| formula | space group | system | method | remark | calculated bandgap [eV] | measured |
|---|---|---|---|---|---|---|
| rhombohedral ordered YSc₀.₅Al₀.₅N₂ | R3m, no. 160 | - | DFT-PBEsol | - | 0.15 | - |
| Ga2AsSb | R3m | +3% uniaxial strain along [0001] | DFT-PBE | - | 0.00 | unstrained GaAs0.5Sb0.5 (alloy, F-43m): band gap = 0.81 eV |
| orthorhombic TiWO₅ | Amm2, no. 38 | - | vdW-DF-C09 | - | 0.00 | - |
| tetragonal ordered EuS₀.₅Te₀.₅ | P4/mmm, no. 123 | under uniaxial strain of -1% in the [001] direction | DFT-PBE | - | 0.00 | - |
| GeSi3O8 | Cmmm | +1.5% biaxial strain in the (001) plane | DFT-PBE | - | 3.57 | - |
| monoclinic ScHfCu₂ | Pm, no. 6 | - | DFT-PBE | - | 0.00 | - |
| α-Si3N4 | P31c | - | DFT (LDA) | - | 4.50 | optical gap = 5.6 eV (powder, diffuse reflectance edge) |
| tetragonal sodium lanthanum titanate | I4̄2m, no. 121 | - | PBE0 | - | 4.34 | - |
| tetragonal ordered Sc₀.₅Ga₀.₅N | P4/mmm, no. 123 | -2.4% strain along the [100] axis, no transverse cell relaxation | TPSS | - | 0.00 | - |
| tetragonal Sn₄ZnSe₅ | I4/mmm, no. 139 | at 3 GPa | DFT-r2SCAN | - | 0.00 | - |
| monoclinic ordered Sc₀.₃₇₅Ga₀.₂₅Al₀.₃₇₅N | Cm, no. 8 | - | WC | - | 1.46 | - |
| monoclinic Co₃Ni₃Sn₄TeS₃ | Cm, no. 8 | under uniaxial strain of -0.8% in the [010] direction | DFT-PBE | - | 0.00 | - |
| orthorhombic CoAg₂Cu | Pmm2, no. 25 | at 9 GPa | DFT-PBEsol | - | 0.00 | - |
| orthorhombic iron digermanide | Fmmm, no. 69 | - | RPBE | - | 0.00 | FeGe2 (I4/mcm): band gap = 0 eV (metallic, no gap) |
| HgCdS2 | P3m1 | - | HSE06@PBE | - | 1.14 | - |
| wurtzite copper monochloride | - | - | DFT-HSE06 | - | 2.38 | CuCl (F-43m): band gap = 3.31 eV |
| hexagonal MoZrSe₄ | P6̄m2, no. 187 | (0001) plane strained biaxially by +1% | GFN1-xTB (tight binding) | doubtful: it relaxed to a cell whose proportions differ from the given one's by over 8% | 0.00 | - |
| monoclinic titanium orthosilicate | P2, no. 3 | under uniaxial strain of +3% in the [001] direction | r2SCAN+D3(BJ) | - | 4.51 | - |
| PdAuSn2 | P-3m1 | +1.5% uniaxial strain along [0001] | DFT-PBE | - | 0.00 | - |
| tetragonal RbCuTiN₂ | P4̄m2, no. 115 | under uniaxial strain of +1.5% in the [001] direction | HSEsol | - | 1.81 | - |
| orthorhombic Pb₃WO₅BrCl | Cmcm, no. 63 | - | DFT-r2SCAN | - | 2.77 | - |
| orthorhombic TiNbSi₂ | Pmmm, no. 47 | - | PW91 | - | 0.00 | - |
| Na2CoGeO4 | P-3m1 | - | DFT-PBEsol | - | 0.00 | - |
| hexagonal Mg₂PCl | P6̄m2, no. 187 | - | DFT-HSE06 | - | 2.04 | - |
| monoclinic InNbP₂Cl₂ | P2/m, no. 10 | lattice fixed to that of InNbP₂Br₂ | vdW-DF-C09 | - | 0.00 | - |
| monoclinic ordered In₀.₅Ga₀.₅As | Cm, no. 8 | under uniaxial strain of +0.8% in the [010] direction | DFT-r2SCAN | - | 0.40 | In0.5Ga0.5As (alloy): band gap = 0.8 eV (polycrystal, 100 K, direct, n = 5e16 to 2.5e18 cm-3, photoconductivity) |
| cubic calcium titanium trioxide | - | - | GW (G0W0@LDA) | - | 3.47 | CaTiO3 (orthorhombic perovskite, Pnma): band gap = 3.46 eV |
| monoclinic SnMgO₂ | P2₁/m, no. 11 | - | PW91 | - | 1.78 | - |
| HgZnSeTe | Pmm2 | - | r2SCAN+D3(BJ) | doubtful: so small a gap may close between the k-points | 0.05 | - |
| trigonal ordered Hg₀.₅Zn₀.₅S₀.₅Se₀.₅ | P3m1, no. 156 | - | PBEsol+U | - | 0.00 | - |
| monoclinic ordered Ge₀.₅Si₂.₅N₄ | Pm, no. 6 | (010) plane strained biaxially by +0.5% | HSE06@PBE | - | 5.57 | - |
| trigonal magnesium silicon nitride | P3m1, no. 156 | - | PBE+D3 | - | 1.47 | MgSiN2 (Pna21): band gap = 5.6 eV (X-ray emission and absorption) |